At the HSE06@PBE level, β-Sn3N4 shows a computed Eg^dir of 1.360 eV. In experiments on Sn3N4 (Fd-3m), the band gap is 1.6 eV (powder, soft X-ray absorption and emission spectroscopy). According to PBE+D3, cubic ZnTe (space group F-43m) has a computed Eg^dir of 1.228 eV. When it is measured, the band gap is 2.26 eV (cubic, 300 K). At the HSE06@PBE level, the (001) facet of perovskite MgGeO3 (space group Pnma) (7.4 Å thick film) shows a computed Eg^dir of 3.460 eV. As measured, bulk MgGeO3 (Pbca) has an optical gap of 5.68 eV (polycrystal, 295 K, diffuse reflectance). According to HSE06 hybrid DFT, the (100) surface of anti-Ruddlesden–Popper Ca4As2O (space group I4/mmm) (9.0 Å film) has a computed Eg^dir of 1.134 eV. At the r2SCAN meta-GGA level, the (11-20) facet of rhombohedral Ba2PCl (space group R-3m) (6.9 Å thick film) shows a computed Eg^dir of 0.895 eV. According to vdW-DF-cx, the (001) facet of rutile SnO2 (space group P42/mnm) (8.0 Å thick film) has a computed Eg^dir of 0.257 eV. Experimentally, SnO2 (P42/mnm) has a band gap of 3.5 eV (n-type electrode). According to r2SCAN meta-GGA, the (001) facet of monoclinic HfTiO4 (space group C2/m) (21.6 Å thick film) has a computed Eg^dir of 3.279 eV. At the PBE0@PBE level, the (010) facet of monoclinic In2Al2PAs3 (space group Cm) (8.2 Å thick film) shows a computed Eg^dir of 2.760 eV. According to HSE06 hybrid DFT, a sheet of 2H-SnS2 (space group P-3m1) (4 layers) has a computed Eg^dir of 2.508 eV. When bulk SnS2 (CdI2 type, P-3m1) is measured, the smallest direct gap is 2.88 eV (single crystal, forbidden direct transitions, optical absorption). According to HSE06@PBE, the (11-20) surface of Li3LaCSe (space group P3m1) (10.1 Å film) has a computed Eg^dir of 1.817 eV. According to DFT-LDA, the (100) facet of orthorhombic Ge2Si (space group Imma) (4.0-Å-thick slab passivated with hydrogen) has a computed Eg^dir of 2.133 eV. According to DFT (PBEsol), the (10-10) facet of rhombohedral InGaS3 (space group R32) (5.5 Å thick film) has a computed Eg^dir of 1.942 eV. Experiment gives bulk InGaS3 (P61) a band gap of 2.73 eV (imaging spectroscopic ellipsometry). According to HSE06 hybrid DFT, the (100) facet of orthorhombic PbCdS2 (space group Pmn21) (3.9 Å thick film) has a computed Eg^dir of 2.149 eV. At the DFT-LDA level, the (101) facet of beta-Cu2HgI4 (space group I-42m) (16.2 Å thick film) shows a computed Eg^dir of 1.092 eV. Experimentally, Cu2HgI4 (I-42m) has a band gap of 1.96 eV (film, optical measurement). At the HSE06 hybrid DFT level, the (11-20) facet of trigonal GeMg2Se3 (space group P-3m1) (7.9 Å thick film) shows a computed Eg^dir of 1.910 eV. According to DFT (PBEsol), orthorhombic MgZnO2 (space group Cmmm) has a computed Eg^dir of 1.986 eV. Experiment gives MgZnO2 (alloy, P63mc) a band gap of 4.5 eV (film). According to r²SCAN+D3(BJ), a sheet of alpha-SnO (space group P4/nmm) (1 layer) has a computed Eg^dir of 3.647 eV. As measured, bulk SnO (P4/nmm) has a smallest direct gap of 2.5 eV. According to GLLB-SC, the (010) surface of Ga3P2As (space group Imm2) (17.5 Å film) has a computed Eg^dir of 2.260 eV. According to DFT (PBE), the (0001) facet of rhombohedral AgCu3O2 (space group R-3m) (12.5 Å thick film) has a computed Eg^dir of 0.897 eV. According to HSE06@PBE, hexagonal CsMgCl3 (space group P63/mmc) has a computed Eg^dir of 6.435 eV. In experiments on it, the band gap is 8.5 eV. At the PBE+D3 level, monoclinic Pb3SnI8 (space group P2/m) shows a computed Eg^dir of 1.999 eV. At the PBE+D3(BJ) level, the (101) facet of tetragonal Bi2O2Te (space group I4/mmm) (7.6 Å thick film) shows a computed Eg^dir of 1.089 eV. At the optB88-vdW level, the (001) facet of monoclinic GaNbO4 (space group C2/m) (18.9 Å thick film) shows a computed Eg^dir of 3.509 eV. At the GLLB-SC level, TiGeO4 (space group Imm2) shows a computed Eg^dir of 6.077 eV.